Calculated properties

* rhombohedral O4TaV (R-3m, no. 166): r2SCAN+rVV10 largest local magnetic moment (spin contribution) 1.908 μB
* tetragonal BaO6PbSn2 (P4/mmm, no. 123): DFT (PBEsol) volume per atom 14 Å3/atom
* 1T-tin disulfide, biaxially strained by +3% in the (0001) plane: HSE06@PBE calculated minimum vertical band gap 1.732 eV; vs expt.: unstrained SnS2 (CdI2 type (C6), P-3m1): smallest direct gap = 2.88 eV (direct transition, optical absorption)
* V2SSe3 (P3m1): r2SCAN meta-GGA net magnetization 0.3 μB per atom
* tetragonal O5SbTa (I4mm, no. 107), at a pressure of 5 GPa: LAK electron effective mass 0.88 m_0
* orthorhombic Al8TaTi2W (Imm2, no. 44), uniaxial [100] strain of +0.75%: PET-OMat-S (machine-learned potential) strain energy 0.312 meV atom⁻¹, tension-positive uniaxial stress 0.835 GPa
* Zr2Nb6C3N5 (P3m1), +3% biaxial strain in the (0001) plane: DFT (PBE) a 3.165 Å, unit cell dimension c 22.40 Å, theoretical density 7.230 g/cm³, mean nearest-neighbour (NN) spacing 2.287 Å, distance from niobium to the closest atom in its first coordination shell 2.264 Å, longest Nb bond length in the first coordination shell 2.315 Å
* tetragonal Cu2GaInSe4 (I-4, no. 82), biaxially strained by -0.75% in the (110) plane: PET-OMAD-S+D3(BJ) (machine-learned potential) volume per atom 22 Å3/atom
* monoclinic N2NbTa (Pm, no. 6), biaxially strained by -1% in the (001) plane: DFT (PBE) longest Ta bond length in the first coordination shell 2.236 Å, lattice strain Δd/d0 of the (001) planes 0.582 %
* trigonal AlAs3Ga2 (P3m1, no. 156), same cell size and shape as In2AlAs3: DFT-LDA (remark: without LO-TO splitting) highest phonon wavenumber at q = 0 (without LO–TO splitting) 313 1/cm
* cubic BaTiO3 (Pm-3m), +1.5% uniaxial strain along [110], other dimensions held: r2SCAN meta-GGA calculated minimum vertical band gap 2.225 eV; vs expt.: unstrained BaTiO3 (Pm-3m): band gap = 3.41 eV (thermal gap from high-temperature equilibrium conductivity (above 600 C), conductivity minimum vs PO2)
* rhombohedral InO3Sc (R32, no. 155): DFT (PBE) (remark: doubtful) hole effective mass (harmonic mean over directions) 1.441 m_0
* orthorhombic Ge6PbSi (Amm2, no. 38): PBEsol+D3 volume per atom 24 Å3/atom
* AlGa3P4 (P-43m), -1.2% biaxial strain in the (001) plane: DFT (PBEsol) hole effective mass (harmonic mean over directions) 0.247 m_0, strain energy 2.684 meV atom⁻¹, average in-plane stress (tensile positive) -1.716 GPa
* cubic beryllium sulfide (BeS) (F-43m, no. 216), same cell size and shape as BeSe: RPBE (remark: without LO-TO splitting) highest phonon wavenumber at q = 0 (without LO–TO splitting) 406 1/cm
* tetragonal Ca2O6SiTi (P4/mmm, no. 123): DFT (PBEsol) calculated minimum vertical band gap 2.434 eV
* tetragonal Ca5Si3 (I4/mcm, no. 140): DFT-LDA volume per atom 26 Å3/atom; vs expt.: volume = 27.13 Å³/atom (diffraction)
* rhombohedral GaInSSe (R3m, no. 160): PBE+D3(BJ) single-crystal elastic constant C13 12.16 GPa, single-crystal elastic constant C33 36.82 GPa, single-crystal elastic constant C44 11.01 GPa, Poisson's ratio νH in the Hill approximation 0.249
* tetragonal CsKMgSe2 (P-4m2, no. 115), at a pressure of 4.5 GPa: r2SCAN meta-GGA calculated minimum vertical band gap 2.483 eV
* monoclinic Ga3InN4 (Cm, no. 8): PBE0@PBE calculated energy gap 2.6 eV; vs expt.: Ga3InN4 (alloy, P63mc): band gap = 2.55 eV (film, 105 nm, 295 K, optical transmission)
* AlTaO4 (Cmmm), +1.8% shear strain between [100] and [001]: PET-OMAD-S (machine-learned potential) min. optical phonon freq. at Γ (imag. as negative) 107.4 1/cm
* 3R-MoS2 (R3m), +3.6% uniaxial strain along [11-20]: GFN1-xTB (tight binding) (remark: doubtful: it relaxed to a cell whose proportions differ from the given one's by over 8%) min. optical phonon freq. at Γ (imag. as negative) 228.1 1/cm
* monoclinic Li4N4NbSc (P2/m, no. 10), same cell size and shape as Li4YNbN4: DFT (PBEsol) electron effective mass 0.64 m_0
* trigonal Re2S5Se3SnTa (P3m1, no. 156): PBE+D3(BJ) volume per atom 20 Å3/atom